First-principles data

[DFT (r2SCAN)] orthorhombic LiH2AsO4 [Pna21]: electronic part of the relative permittivity (ε_el) = 2.40, ε_ion = 2.72, index of refraction (n) = 1.55, linear birefringence = 0.029, normal-incidence reflectivity from ε_∞ = 0.047, electronic part of the polarisability (α_el) = 6.86 Å³ per formula unit
[hybrid DFT (HSE06)] orthorhombic BaSr2PdO5 [Immm]: electronic part of the relative permittivity (ε_el) = 5.12, index of refraction (n) = 2.26, linear birefringence = 0.292, normal-incidence reflectivity from ε_∞ = 0.150, electronic part of the polarisability (α_el) = 19.0 Å³ per formula unit
[r²SCAN+U and HSE06] orthorhombic LaCrO3: electronic part of the relative permittivity (ε_el) = 4.92, ε_ion = 16.9, index of refraction (n) = 2.22, linear birefringence = 0.025, normal-incidence reflectivity from ε_∞ = 0.143, electronic part of the polarisability (α_el) = 7.97 Å³ per formula unit
[hybrid DFT (HSE06)] beta′-Gd2Mo3O12: electronic part of the relative permittivity (ε_el) = 3.16, index of refraction (n) = 1.78, linear birefringence = 0.048, normal-incidence reflectivity from ε_∞ = 0.079, electronic part of the polarisability (α_el) = 29.1 Å³ per formula unit; vs lab value: refractive index 1.8545 (orthorhombic, single crystal, at 532.1 nm, least principal value)
[DFT (r2SCAN)] Ba4ZrN4 [P-1]: electronic part of the relative permittivity (ε_el) = 6.79, ε_ion = 20.2, index of refraction (n) = 2.61, linear birefringence = 0.177, normal-incidence reflectivity from ε_∞ = 0.198, electronic part of the polarisability (α_el) = 31.9 Å³ per formula unit
[hybrid DFT (HSE06)] tetragonal AgBSe2 [I-42d]: electronic part of the relative permittivity (ε_el) = 7.47, index of refraction (n) = 2.73, linear birefringence = 0.125, normal-incidence reflectivity from ε_∞ = 0.216, electronic part of the polarisability (α_el) = 12.5 Å³ per formula unit
[r²SCAN and r²SCAN+rVV10] rhombohedral Sb2TeS2 [R-3m] (remark: has imaginary modes): electronic part of the relative permittivity (ε_el) = 20.6, index of refraction (n) = 4.54, linear birefringence = 1.600, normal-incidence reflectivity from ε_∞ = 0.409, electronic part of the polarisability (α_el) = 27.9 Å³ per formula unit, highest polar LO phonon frequency = 241 1/cm
[r²SCAN and r²SCAN+rVV10] monoclinic SbSe2 [C2/m]: electronic part of the relative permittivity (ε_el) = 12.0, ε_ion = 84.5, index of refraction (n) = 3.46, linear birefringence = 1.124, normal-incidence reflectivity from ε_∞ = 0.305, electronic part of the polarisability (α_el) = 16.0 Å³ per formula unit
[DFT (r2SCAN)] monoclinic LaAu(CO3)2 [C2/c]: electronic part of the relative permittivity (ε_el) = 3.20, ε_ion = 5.31, index of refraction (n) = 1.79, linear birefringence = 0.169, normal-incidence reflectivity from ε_∞ = 0.080, electronic part of the polarisability (α_el) = 14.6 Å³ per formula unit
[DFT (r2SCAN)] triclinic LaB2O4Cl [P-1]: electronic part of the relative permittivity (ε_el) = 3.26, ε_ion = 6.82, index of refraction (n) = 1.81, linear birefringence = 0.054, normal-incidence reflectivity from ε_∞ = 0.082, electronic part of the polarisability (α_el) = 11.1 Å³ per formula unit
[hybrid DFT (HSE06)] triclinic C16H12Cl2CoN8 [P-1]: electronic part of the relative permittivity (ε_el) = 2.84, index of refraction (n) = 1.69, linear birefringence = 0.117, normal-incidence reflectivity from ε_∞ = 0.065, electronic part of the polarisability (α_el) = 39.0 Å³ per formula unit
[hybrid DFT (HSE06)] rhombohedral Ag3AsSe3 [R3c]: electronic part of the relative permittivity (ε_el) = 8.04, index of refraction (n) = 2.84, linear birefringence = 0.337, normal-incidence reflectivity from ε_∞ = 0.229, electronic part of the polarisability (α_el) = 28.1 Å³ per formula unit
[r²SCAN+U and HSE06] quadruple perovskite NdCu3Fe4O12: electronic part of the relative permittivity (ε_el) = 7.64, ε_ion = 13.5, index of refraction (n) = 2.76, linear birefringence = 0.000, normal-incidence reflectivity from ε_∞ = 0.220, electronic part of the polarisability (α_el) = 33.3 Å³ per formula unit
[DFT (r2SCAN)] half-Heusler TiCoAs: electronic part of the relative permittivity (ε_el) = 17.7, ε_ion = 10.5, index of refraction (n) = 4.20, linear birefringence = 0.000, normal-incidence reflectivity from ε_∞ = 0.379, electronic part of the polarisability (α_el) = 8.72 Å³ per formula unit
[r²SCAN and r²SCAN+rVV10] cinnabar (HgS) [P3221]: electronic part of the relative permittivity (ε_el) = 7.65, ε_ion = 9.22, index of refraction (n) = 2.77, linear birefringence = 0.307, normal-incidence reflectivity from ε_∞ = 0.220, electronic part of the polarisability (α_el) = 7.84 Å³ per formula unit; vs lab value: electronic permittivity 6.9 (in the basal plane, optical measurement below the gap), refractive index 2.854 (cinnabar, at 589 nm), size of the birefringence 0.351 (cinnabar, single crystal, at 589 nm)
[r²SCAN+U and HSE06] tetragonal HfMoO4 [I41/amd] (remark: has imaginary modes): electronic part of the relative permittivity (ε_el) = 5.61, index of refraction (n) = 2.37, linear birefringence = 0.029, normal-incidence reflectivity from ε_∞ = 0.165, electronic part of the polarisability (α_el) = 9.05 Å³ per formula unit, highest polar LO phonon frequency = 651 1/cm
[DFT (r2SCAN)] orthorhombic Rb2Pd(NO2)2Cl2 [Cmce] (remark: has imaginary modes): electronic part of the relative permittivity (ε_el) = 3.25, index of refraction (n) = 1.80, linear birefringence = 0.120, normal-incidence reflectivity from ε_∞ = 0.082, electronic part of the polarisability (α_el) = 23.0 Å³ per formula unit, highest polar LO phonon frequency = 1433 1/cm
[DFT (r2SCAN)] Ca3PN [Pnma]: electronic part of the relative permittivity (ε_el) = 6.68, ε_ion = 14.9, index of refraction (n) = 2.58, linear birefringence = 0.033, normal-incidence reflectivity from ε_∞ = 0.195, electronic part of the polarisability (α_el) = 16.3 Å³ per formula unit
[hybrid DFT (HSE06)] rhombohedral CoSiF6 [R-3]: electronic part of the relative permittivity (ε_el) = 2.08, index of refraction (n) = 1.44, linear birefringence = 0.003, normal-incidence reflectivity from ε_∞ = 0.033, electronic part of the polarisability (α_el) = 5.62 Å³ per formula unit
[hybrid DFT (HSE06)] orthorhombic BaMgF4 [Cmcm]: electronic part of the relative permittivity (ε_el) = 2.20, index of refraction (n) = 1.48, linear birefringence = 0.025, normal-incidence reflectivity from ε_∞ = 0.038, electronic part of the polarisability (α_el) = 5.82 Å³ per formula unit; vs lab value: BaMgF4 (Cmc21): refractive index 1.439 (at 1060 nm, least principal value)
[hybrid DFT (HSE06)] V2MoO8 [Cm]: electronic part of the relative permittivity (ε_el) = 5.13, index of refraction (n) = 2.27, linear birefringence = 0.518, normal-incidence reflectivity from ε_∞ = 0.150, electronic part of the polarisability (α_el) = 19.7 Å³ per formula unit
[r²SCAN+U and HSE06] trigonal LaCrWO6 [P-31c]: electronic part of the relative permittivity (ε_el) = 4.33, ε_ion = 23.4, index of refraction (n) = 2.08, linear birefringence = 0.170, normal-incidence reflectivity from ε_∞ = 0.123, electronic part of the polarisability (α_el) = 15.0 Å³ per formula unit
[hybrid DFT (HSE06)] epsilon-VO(PO4) [Cc]: electronic part of the relative permittivity (ε_el) = 3.78, index of refraction (n) = 1.95, linear birefringence = 0.113, normal-incidence reflectivity from ε_∞ = 0.103, electronic part of the polarisability (α_el) = 9.40 Å³ per formula unit
[r²SCAN and r²SCAN+rVV10] triclinic C10H20CaN2O8S2 [P-1]: electronic part of the relative permittivity (ε_el) = 2.50, ε_ion = 1.42, index of refraction (n) = 1.58, linear birefringence = 0.126, normal-incidence reflectivity from ε_∞ = 0.051, electronic part of the polarisability (α_el) = 30.8 Å³ per formula unit